DFT results

Formula & Space group & System & Method & Remark & Work function Φ [eV] & experiment \\
\hline
MgZrSb2(10-10) surface & No. 164 & 10.6 Å thick film & HSE06 & doubtful: this k-mesh is coarse for a metal & 4.81 & - \\
Hf2CuGe2(0 1 0) surface & No. 12 & 5.7 Å thick film & PBEsol & - & 4.25 & - \\
Au2Cu3InSn6(11-20) surface & No. 148 & 11.2 Å thick film & r2SCAN & - & 4.31 & - \\
hcp Ca & P63/mmc & (0001) surface, 9.6 Å film & PBEsol & - & 3.04 & Ca (Fm-3m): work function 2.87 eV \\
TaPd2 & I4/mmm & (001) surface, 16.7 Å film & LDA & - & 5.41 & - \\
Hf2ZrIrAu2Al3 & Amm2 & (010) surface, 5.8 Å film & r2SCAN & - & 3.58 & - \\
Ir2NiGe4 & - & (001) film, about 11 Å thick (on the ordered crystal's own axes), with Pt for the outermost Ir & MS1 & - & 4.80 & - \\
Ni3Cu5In4 & P-3m1 & (10-10) surface, 11.1 Å film & vdW-DF3-opt2 & - & 4.63 & - \\
RuCuZn2 & - & (110)-oriented film, thickness t ≈ 8 Å & HSE06 & - & 4.53 & - \\
Ga4NAs2Sb(1 0 0) surface & No. 121 & 8.3 Å thick film & r2SCAN & doubtful: the cells may differ in a second way, such as a distortion that only some of them made, so their differences needn't come from the stated change & 4.50 & - \\
NiNb2S4Se2 & - & substitutional Te on the S site (TeS) (next to 3 Nb) in a sheet, substituted fraction x = 1/12 & HSE06 & doubtful & 5.38 & - \\
Ag8Sb(1 1 0) surface & No. 139 & 12.3 Å thick film & r2SCAN & - & 4.24 & - \\